SnPd2Pt2 [C2/m]
functional: r2SCAN+SOC
remark: doubtful: it includes the strain energy of another functional's geometry
E_f: -0.32 eV atom⁻¹

Ga3InTeSe2S [Pm]
functional: r2SCAN+D3(BJ)
E_f: -0.60 eV atom⁻¹

Ga2AuPtLa [P4/nmm]
functional: HSE
remark: doubtful: it includes the strain energy of another functional's geometry
E_f: -0.97 eV atom⁻¹

TiSi (titanium monosilicide) [Cmcm]
functional: LDA
remark: doubtful: it includes the strain energy of another functional's geometry
E_f: -0.84 eV atom⁻¹
lab value: TiSi (Pnma): formation enthalpy -39.2 kcal/mol (298 K)

Pd2Ag5 [C2/c]
functional: r²SCAN
E_f: -0.06 eV atom⁻¹

orthorhombic barium orthosilicate
functional: GGA-PBEsol
E_f: -3.08 eV atom⁻¹
lab value: formation enthalpy -3.3874 eV/atom (298 K)

BiRu2Sc [Fm-3m]
functional: PET-MAD-S 1.6 (machine-learned potential)
E_f: -0.31 eV atom⁻¹

In4GaAs5 [I-4]
functional: r2SCAN+SOC
remark: doubtful: it includes the strain energy of another functional's geometry
E_f: -0.40 eV atom⁻¹

NiFe5Hf6 [Immm]
functional: SevenNet-0 (machine-learned potential)
remark: doubtful: it relaxed to a cell whose proportions differ from the given one's by over 8%
E_f: -0.41 eV atom⁻¹

CuFeSb2Te2 [Pmc21]
functional: r²SCAN
remark: not the ground state
E_f: 0.05 eV atom⁻¹

BiIn3Sb2Te9 [Cm], sheet, 1 layer
functional: r2SCAN+D3(BJ)
E_f: -0.22 eV atom⁻¹

Mo4WTa [Cmmm]
functional: r²SCAN
E_f: -0.10 eV atom⁻¹

Al2O3 (alumina) [P21/c]
functional: r²SCAN
E_f: -3.22 eV atom⁻¹
lab value: Al2O3 (corundum, R-3c): formation enthalpy -1675.7 kJ/mol (single crystal, 298.15 K, combustion calorimetry)

Mo4W3Nb2 [P-3m1]
functional: GGA-PBEsol
E_f: -0.09 eV atom⁻¹

SrSiVBiO8 [P3]
functional: GAM
E_f: -1.72 eV atom⁻¹

Co2RhMo [P3m1]
functional: LDA
remark: doubtful: it includes the strain energy of another functional's geometry
E_f: 0.13 eV atom⁻¹

Cu4PtNiCo [C2/c]
functional: GGA-PBEsol
E_f: 0.03 eV atom⁻¹

Ca3RhCu [P21/m]
functional: GGA-PBEsol
E_f: -0.21 eV atom⁻¹

AgPd3Te [P21/m]
functional: GGA-PBEsol
E_f: -0.21 eV atom⁻¹

Ba2Si3O8 [P21/c]
functional: vdW-DF2
remark: doubtful: it includes the strain energy of another functional's geometry
E_f: -3.20 eV atom⁻¹
lab value: formation enthalpy -4194 kJ/mol (298 K, calorimetry)

Al5GaP2As4 [C2]
functional: SevenNet-l3i5 (machine-learned potential)
E_f: -0.23 eV atom⁻¹

Sc2GeS [R-3m]
functional: HSE
remark: doubtful: it includes the strain energy of another functional's geometry
E_f: -1.49 eV atom⁻¹

Ga5AlHf2 [Cmmm]
functional: LDA
remark: doubtful: it includes the strain energy of another functional's geometry
E_f: -0.42 eV atom⁻¹

Cu4NiCo [Cm]
functional: HSE
remark: doubtful: it includes the strain energy of another functional's geometry
E_f: 0.06 eV atom⁻¹